First-principles data

Zr3Rh in I-42m by r²SCAN (remark: the magnetic order is undecided) -> magnetic moment 0.07 μ_B/atom
SnCdCu2Te2Se2 in Fmm2, No. 42, neutral Cd vacancy (VCd) by r2SCAN+rVV10 -> change in net magnetic moment per vacancy 0.00 μ_B
FeB2O4 in Pbcn, No. 60, (101) facet by r²SCAN -> surface formation energy 0.42 J/m2
MgIn2GeN4 in Pc by r2SCAN+rVV10 -> ΔEf -0.46 eV/atom
silver chromium diselenide in R3m, No. 160 by r2SCAN+rVV10 -> volume 20.8 Å³/atom [observed: volume 20.74 Å³/atom (300 K, diffraction)]
VMg2O3 in P-3m1, No. 164, neutral vanadium vacancy (Vac_{V}) by r2SCAN+U -> change in net magnetic moment per vacancy 1.04 μ_B
Zn2Mo3N in P4132, No. 213, C interstitial (C_{i}) by r²SCAN -> net cell magnetic moment change ΔM for one added C atom 0.00 μ_B
Pd8Cr in I4/mmm, No. 139 by r²SCAN -> ΔEf -0.08 eV/atom
AlTc2 in I4/mmm, No. 139 by r²SCAN -> modulus of rigidity (G) 133 GPa, modulus of elasticity 338 GPa
Li7In2 in P-3m1 by r²SCAN -> theoretical electronic band gap 0.00 eV
Ca2MgAg3 in P21/m, neutral Ca vacancy by r²SCAN -> change in net magnetic moment per vacancy 0.00 μ_B
Ti3ON in C2/m, No. 12 by r²SCAN -> ρ_calc 5.16 g cm⁻³, energy relative to competing phases 58 meV/atom, E_coh per atom 6.28 eV/atom, total DOS at the Fermi energy 0.57 per eV per atom
GaFe3Ge2 in P6/mmm, No. 191, (11-21) facet by r²SCAN -> work function 4.45 eV
Zr4Sr4O11 in Pm, No. 6 by r2SCANh -> theoretical smallest valence-to-conduction band separation at the same k-point 0.81 eV, ρ_calc 5.35 g cm⁻³, energy relative to competing phases 58 meV/atom
LaRhHg2 in Cmcm by r²SCAN -> ΔEf -0.58 eV/atom
Ba2NF in R-3m, No. 166, (10-17) facet by r²SCAN -> surface formation energy 0.37 J/m2
rhombohedral aluminum carbide in R-3m, No. 166, (0001) facet by r²SCAN -> ionization energy 4.13 eV
Mn2Co3Al in Cmmm, (100) surface by RPBE -> work function 4.51 eV
Rh4CaGe6 in I-42m, No. 121 by r²SCAN -> ρ_calc 7.66 g cm⁻³, energy relative to competing phases 22 meV/atom, E_coh per atom 4.86 eV/atom, total DOS at the Fermi energy 0.17 per eV per atom
Ba3(BO3)P in P63/mmc by r²SCAN -> ρ_calc 4.65 g cm⁻³, energy relative to competing phases -34 meV/atom, E_coh per atom 5.51 eV/atom
Gd4Al4O11 in Pm by r²SCAN -> modulus of rigidity (G) 113 GPa, modulus of elasticity 280 GPa
Be2Tb3Ge4 in C2/m, No. 12, (001) facet, sites: 2 by RPA, on RPBE's structures -> ΔE_ads of CO at the RPA level -0.53 eV
Ca2SrF6 in I4/mmm, No. 139 by r2SCAN+rVV10 -> ΔEf -4.27 eV/atom
ordered Mg0.2Hg0.4Cd0.4Te in I-4m2, No. 119, (100) facet by r2SCAN+rVV10 -> semi-local DFT ionization potential (IP) 5.34 eV, electron affinity (semilocal DFT) 4.68 eV
Ni15TaSb4 in P4/mmm, No. 123 by r²SCAN (remark: the magnetic order is undecided) -> magnetic moment 0.12 μ_B/atom
InAsO3 in R3m, No. 160 by a fit to the RPA's screening (on r2SCAN's bands) -> screening wavenumber 1.33 Å⁻¹
GaAuTi6 in Pm-3, No. 200 by r²SCAN -> volume 16.3 Å³/atom
RhTi3N in Cmcm, No. 63, (011) facet by r²SCAN -> work function 3.88 eV
SbSiTe3 in R-3, No. 148, (0001) facet by the study of adsorption in HSE06 (starting from r2SCAN+rVV10's structures) (remark: at this coverage) -> E_ads(H) from HSE06 1.23 eV
V4SiSe4S4 in I-4m2, No. 119 by r2SCAN+rVV10 -> ΔEf -0.95 eV/atom
CuNbZr in P4/nmm, No. 129, (110) facet, slab: large by r²SCAN -> ΔE_OH* (r2SCAN) -2.265 eV
RuTaSi in Ima2, No. 46 by r²SCAN -> r2SCAN-calculated hydrogen adsorption energy ΔE_H -0.907 eV